crystal; space group; case; experimental value; method; result
Ni8In3Bi; P-6m2; at 6 GPa; -; GGA-PBE; "a 4.293 Å; c lattice constant 10.46 Å; D_calc 10.17 g/cm^3; mean distance to the closest neighbouring atom 2.510 Å; shortest In nearest-neighbour distance 2.479 Å; longest center-to-vertex distance in the In coordination polyhedron 2.796 Å"
Pb3SeTe2; P-3m1; at 1 GPa; -; GGA-PBE; "a 4.517 Å; c lattice constant 11.06 Å; D_calc 8.120 g/cm^3; mean distance to the closest neighbouring atom 3.172 Å"
hafnium tungsten titanium oxide Hf2WTiO8; C2/m; +1.6% biaxial strain in the (010) plane; -; GGA-PBE; "a 9.793 Å; unit-cell parameter b 6.160 Å; c lattice constant 4.877 Å; D_calc 8.092 g/cm^3; mean distance to the closest neighbouring atom 2.033 Å; shortest Hf nearest-neighbour distance 2.068 Å"
PbSiP2; R3m; -; -; PBE+D3(BJ); "a 3.734 Å; c lattice constant 25.29 Å; D_calc 4.847 g/cm^3; mean distance to the closest neighbouring atom 2.341 Å; shortest P nearest-neighbour distance 2.192 Å; longest center-to-vertex distance in the P coordination polyhedron 2.347 Å"
zirconium cobalt nickel silicide Zr2CoNiSi4; Pm; +0.75% biaxial strain in the (001) plane; -; GGA-PBEsol; "a 5.226 Å; unit-cell parameter b 3.719 Å; c lattice constant 6.072 Å; D_calc 5.806 g/cm^3; mean distance to the closest neighbouring atom 2.392 Å; shortest Ni nearest-neighbour distance 2.288 Å"
lead tin sulfide PbSnS2; Pmm2; -; PbSnS2 (teallite, Pnma): density 6.5 g/cm³ (298 K, X-ray cell volume); GGA-PBEsol; "a 4.115 Å; unit-cell parameter b 5.827 Å; c lattice constant 4.151 Å; D_calc 6.506 g/cm^3; mean distance to the closest neighbouring atom 2.840 Å"
W3MoS4Te4; Pm; +2% uniaxial strain along [010]; -; r2SCAN+D3(BJ); "a 5.893 Å; unit-cell parameter b 3.405 Å; c lattice constant 13.39 Å; D_calc 7.950 g/cm^3; mean distance to the closest neighbouring atom 2.550 Å; shortest Te nearest-neighbour distance 2.698 Å"
zirconium cobalt germanide ZrCo6Ge6; P6/mmm; -1.5% biaxial strain in the (0001) plane; unstrained ZrCo6Ge6 (P6/mmm): a = 5.061, c = 7.808 Å (diffraction), density 8.45 g/cm³; GGA-PBE; "a 4.992 Å; c lattice constant 7.842 Å; D_calc 8.640 g/cm^3; mean distance to the closest neighbouring atom 2.462 Å; shortest Ge nearest-neighbour distance 2.431 Å; longest center-to-vertex distance in the Ge coordination polyhedron 2.666 Å"
MgCdZn4O6; P2/m; -; -; r²SCAN; "a 5.362 Å; unit-cell parameter b 3.069 Å; c lattice constant 7.515 Å; D_calc 6.637 g/cm^3; mean distance to the closest neighbouring atom 2.136 Å; conventional-cell β 90.00 degrees"
tetragonal BiOCl; P4/nmm; at 6 GPa; "BiOCl (bismoclite, P4/nmm) at ambient pressure: a = 3.89, c = 7.37 Å; BiOCl (tetragonal, P4/nmm) at ambient pressure: density 7.72 g/cm³ (298 K)"; PBE+D3(BJ); "a 3.847 Å; c lattice constant 6.979 Å; D_calc 8.374 g/cm^3; mean distance to the closest neighbouring atom 2.534 Å; shortest O nearest-neighbour distance 2.302 Å; longest center-to-vertex distance in the O coordination polyhedron 2.302 Å"
mercury zinc sulfide HgZnS2; P3m1; -; -; GGA-PBEsol; "a 3.948 Å; c lattice constant 6.580 Å; D_calc 6.173 g/cm^3; mean distance to the closest neighbouring atom 2.378 Å; shortest Zn nearest-neighbour distance 2.311 Å; longest center-to-vertex distance in the Zn coordination polyhedron 2.382 Å"
zirconium hafnium oxide ZrHfO4; P-4m2; at 6 GPa; -; GGA-PBE; "a 3.576 Å; c lattice constant 5.168 Å; D_calc 8.383 g/cm^3; mean distance to the closest neighbouring atom 2.070 Å; shortest Zr nearest-neighbour distance 2.075 Å; longest center-to-vertex distance in the Zr coordination polyhedron 2.075 Å"
rock-salt LaTe; -; -; a = 6.422 Å (diffraction), density 6.68 g/cm³ (cubic, theoretical density); r²SCAN; "a 6.491 Å; D_calc 6.471 g/cm^3; mean distance to the closest neighbouring atom 3.246 Å; shortest Te nearest-neighbour distance 3.246 Å; longest center-to-vertex distance in the Te coordination polyhedron 3.246 Å"
NiAuAg6In4; Cm; -1% biaxial strain in the (010) plane; -; r²SCAN; "a 10.08 Å; unit-cell parameter b 9.761 Å; c lattice constant 5.072 Å; D_calc 10.43 g/cm^3; mean distance to the closest neighbouring atom 2.830 Å; shortest In nearest-neighbour distance 2.765 Å"
ZrHf3Si4; Pm; -; -; GGA-PBE; "a 5.270 Å; unit-cell parameter b 3.799 Å; c lattice constant 6.937 Å; D_calc 8.836 g/cm^3; mean distance to the closest neighbouring atom 2.599 Å; conventional-cell β 90.07 degrees"
lanthanum yttrium scandium oxide LaYSc2O6; P-3m1; -; -; GGA-PBE; "a 3.677 Å; c lattice constant 12.40 Å; D_calc 4.732 g/cm^3; mean distance to the closest neighbouring atom 2.129 Å"